Sc2TaNbO8 (P2) / r2SCAN / calculated lowest direct band-gap energy E_dir 4.155 eV
HfZrSe₄, 2D sheet, uniaxial strain εxx = +1.5%, x ∥ shortest lattice vector / LDA / calculated band gap 0.30 eV
WMnO₄ (Cmmm, orthorhombic), fixed CrMnO₄ cell / PBE / net magnetization 0.41 μ_B/atom
Ca2SSe (P-6m2) / MACE-MPA-0 (machine-learned potential) / mean atomic volume 30.6 Å3/atom
C16 Zr₂Fe, +1% axial strain in the [100] direction / PET-OMat-S (machine-learned potential) / lowest zone-center optical phonon frequency (negative if imaginary) 83.93 1/cm
MgHf₂O₅ (Cmcm, orthorhombic), fixed MgTi₂O₅ cell / r2SCAN (remark: doubtful) / reciprocal of the direction-averaged inverse hole effective mass 1.324 m0
Ru₂Co₂NiSi₁₀ (Cm, monoclinic), under biaxial strain of +2% in the (001) plane / MACE-MPA-0 (machine-learned potential) / mean atomic volume 14.0 Å3/atom
MoN (P-6m2, hexagonal), fixed NbN cell / AM05 (remark: without LO-TO splitting) / highest-frequency Γ mode without LO–TO splitting 447 1/cm
zircon-type ScPO₄ (I4₁/amd, tetragonal), +0.75% axial strain in the [110] direction / PBEsol / mean transverse strain ε_trans -0.256 %
spinel ZnCr2S4 (Fd-3m), -0.8% biaxial strain in the (001) plane / PBE / density 3.948 g/cc / mean NN distance 2.361 angstrom / minimum distance from Cr to its nearest neighbors 2.399 angstrom / largest Cr–ligand distance in the first coordination shell 2.409 angstrom / ε⊥ (normal to the (001) plane) 0.799 %; vs experimental value: unstrained ZnCr2S4 (kalininite, Fd-3m): density = 4.04 g/cm³
Cs₄Sn₃S₃ (Fmm2, orthorhombic) / PBEsol (remark: doubtful) / DOS near EF (about ±0.2 eV) 0.313 states/eV per atom
Ti₇V (P-6m2, hexagonal) / PET-OMat-S (machine-learned potential) / mean atomic volume 16.9 Å3/atom
In₂Ga₂P₃Sb (Amm2, orthorhombic), -1.6% axial strain in the [100] direction / MACE-MPA-0 (machine-learned potential) / energy relative to the unstrained structure 1.604 meV/atom / uniaxial normal stress (compression negative) -1.245 GPa
zinc-blende AlP (F-43m), at 1.5 GPa / GW (G₀W₀@PBE) / calculated band gap 2.28 eV; vs experimental value: AlP (F-43m) at ambient pressure: band gap = 2.5 eV
CO₂ (Ima2, orthorhombic), under biaxial strain of +1% in the (010) plane / PBEsol / largest C–ligand distance in the first coordination shell 1.411 angstrom / ε⊥ (normal to the (010) plane) -1.266 %
Cd₃B₂Ge₃C₂ (P-6m2, hexagonal), at 3 GPa / r2SCAN / unit-cell parameter a 3.576 angstrom / c-axis length 13.69 angstrom / density 6.580 g/cc / mean NN distance 2.181 angstrom
AgSn (R-3m, rhombohedral) / PBEsol / calculated band gap 0.00 eV
Hg₂STe (P3m1, trigonal) / PET-OMat-S+D3(BJ) (machine-learned potential) / K0 44 GPa
Cs₂NaBr₃ (P-3m1, trigonal) / PBEsol (remark: doubtful) / reciprocal of the direction-averaged inverse hole effective mass 1.299 m0
1T-PtSe₂ (P-3m1, trigonal), -1.2% axial strain in the [1-100] direction / vdW-DF-cx / DOS near EF (about ±0.2 eV) 0.248 states/eV per atom
Mg₂InAl₃O₈ (R-3m, rhombohedral) / SevenNet-l3i5 (machine-learned potential) / mean atomic volume 10.6 Å3/atom
Sc₂YN₃ (C2/m, monoclinic) / SevenNet-0 (machine-learned potential) (remark: without LO-TO splitting) / highest-frequency Γ mode without LO–TO splitting 654 1/cm
YScTa2O8 (P2) / PBEsol (remark: doubtful) / reciprocal of the direction-averaged inverse hole effective mass 2.646 m0
edgarbaileyite (Hg₆Si₂O₇), +0.8% axial strain in the [100] direction / LDA / CBM effective mass 0.65 m0
Ni₄GeSi₃ (Pm, monoclinic) / PET-OMat-S (machine-learned potential) / formation energy -0.42 eV atom⁻¹
L1₁-ordered PtCu / SCAN / mean atomic volume 13.3 Å3/atom
NaSbTe₂ (P4/mmm, tetragonal) / BLYP / energy difference ΔE with respect to the P3m1 phase 54.58 meV/atom
KTi2CP (P4mm), -2.25% biaxial strain in the (110) plane, other dimensions held / MACE-MPA-0 (machine-learned potential) (remark: without LO-TO splitting) / highest-frequency Γ mode without LO–TO splitting 441 1/cm
α-AlF3 (R-3c) / mBJ / CBM effective mass 0.62 m0
Cd₃CuSn₂O₈ (Pm, monoclinic) / PBEsol / density 7.347 g/cc / mean NN distance 2.105 angstrom / unit-cell parameter a 5.573 angstrom / unit-cell parameter b 3.145 angstrom / c-axis length 9.886 angstrom / β angle of the conventional unit cell 91.65 °
Ga₂NP (P3m1, trigonal), under biaxial strain of -2.4% in the (0001) plane / PBE / calculated band gap 0.00 eV
Al₅P₃As₂ (R3m, rhombohedral), under biaxial strain of +4.5% in the (0001) plane / PBEsol / CBM effective mass 0.33 m0